Computed values

| compound | space group | case | experiment | method | remark | result |
|---|---|---|---|---|---|---|
| Na2LaScSeS3 | Pm | on the lattice of Na2YScSeS3 | - | DFT (r2SCAN) | without LO-TO splitting | highest zone-center phonon frequency 305 cm⁻¹ |
| YSi2Ge2 | P-3m1 | - | - | DFT (PBEsol) | without LO-TO splitting | highest zone-center phonon frequency 302 cm⁻¹ |
| NaAsS2 | C2/c | - | - | DFT (r2SCAN) | - | lowest optical phonon at the zone centre (negative if imaginary) 39.18 cm⁻¹; mean electronic relative permittivity 6.480; long-wavelength refractive index (mean over directions) 2.546 |
| PdAuZn | I4mm | +2.25% biaxial strain in the (001) plane | - | DFT (r2SCAN) | without LO-TO splitting | highest zone-center phonon frequency 188 cm⁻¹ |
| LiAlO2 | I-42d | - | - | hybrid DFT (HSE06) | - | theoretical band gap 6.96 eV |
| NbW5Ta2 | I4/mmm | on the lattice of NbW5Mo2 | - | DFT (r2SCAN) | - | mean distance to the nearest neighbour 2.753 Å; mean distance from the Ta site to its 8 nearest neighbours 2.753 Å |
| hcp Ag | P63/mmc | +4.5% shear strain between [0001] and [11-20] | - | SCC-DFTB (tight binding) | without LO-TO splitting | highest zone-center phonon frequency 107 cm⁻¹ |
| Sb2Se3 | P21/m | - | Sb2Se3 (Pnma): formation enthalpy = -127.9 kJ/mol (powder, 298.15 K, direct-synthesis block calorimetry) | DFT-LDA | - | formation energy -0.18 eV per atom |
| SrPdCuGe2 | I-4m2 | at 16 GPa | - | hybrid DFT (HSE06) | - | density of states within about 0.2 eV of the Fermi level 0.320 states/eV per atom |
| AcInF6 | R-3m | at 8 GPa | - | DFT (r2SCAN) | - | lowest optical phonon at the zone centre (negative if imaginary) -130.8 cm⁻¹; mean electronic relative permittivity 2.575; long-wavelength refractive index (mean over directions) 1.605; birefringence (extraordinary less ordinary index) 0.032 |
| IrAsTe | Pmn21 | +2% biaxial strain in the (100) plane | - | SevenNet-0 (machine-learned potential) | - | lowest optical phonon at the zone centre (negative if imaginary) 53.10 cm⁻¹ |
| Rb4GaI5 | I4 | - | - | DFT (r2SCAN) | - | mean electron effective mass 0.65 electron masses |
| LaAgZnGa2 | I-4m2 | - | - | DFT (r2SCAN) | - | resistivity at 300 K 15.0 μΩ cm |
| Hf4SnC2As | P-6m2 | - | - | r2SCAN-L | - | formation energy -0.94 eV per atom |
| Cu3PtNi2 | P3m1 | - | - | DFT (PBEsol) | - | volume 11.9 Å³ per atom |
| Cr3Fe3Ir2N2 | Fmmm | - | - | hybrid DFT (HSE06) | doubtful | volume 12.7 Å³ per atom |
| ordered SiSbTe2.5Se0.5 | P1 | - | - | rVV10 | - | hole mass (harmonic mean over directions) 0.371 m_e; shear modulus (Hill average) 13.69 GPa; Young's modulus (Hill average) 35.14 GPa; highest zone-centre vibration of the computed cell 473.0 cm⁻¹; energy of mixing from SiSbTe3 and SiSbSe3 in the R-3 structure 3.094 meV/atom; Poisson's ratio (Hill average) 0.283 |
| clinocervantite (SbO2) | - | - | SbO2 (phase not stated): formation enthalpy = -475.2 kJ/mol, or -1.642 eV/atom | r2SCAN+D3(BJ)-ATM | doubtful: it includes the strain energy of another functional's geometry | formation energy -1.53 eV per atom |
| RaGa2H6 | R3m | - | - | N12 | doubtful | hole mass (harmonic mean over directions) 1.338 m_e |
| LaMn2Sb2 | P-3m1 | - | - | MACE-MPA-0 (machine-learned potential) | - | shear modulus (Hill average) 12.20 GPa; Young's modulus (Hill average) 33.11 GPa; Poisson's ratio (Hill average) 0.357; longitudinal speed of sound in a polycrystal 2.970 km/s; transverse speed of sound in a polycrystal 1.400 km/s; elastic Debye temperature 157.8 K |
| B4P3Sb | P3m1 | - | - | PET-OMat-S (machine-learned potential) | without LO-TO splitting | highest zone-center phonon frequency 757 cm⁻¹ |
| Zr2MoCN | C2 | - | - | r2SCAN-L | - | density of states within about 0.2 eV of the Fermi level 0.390 states/eV per atom |
| NbFeSb | F-43m | - | band gap = 0.41 eV (room-temperature FTIR reflectance) | hybrid DFT (HSE06) | - | theoretical band gap 1.28 eV |
| CoAu2CuSn2 | Immm | +1.5% uniaxial strain along [100], other dimensions held | - | PET-OMat-S (machine-learned potential) | not the ground state | energy relative to the unstrained cell 1.448 meV/atom; uniaxial stress, positive in tension 1.668 GPa |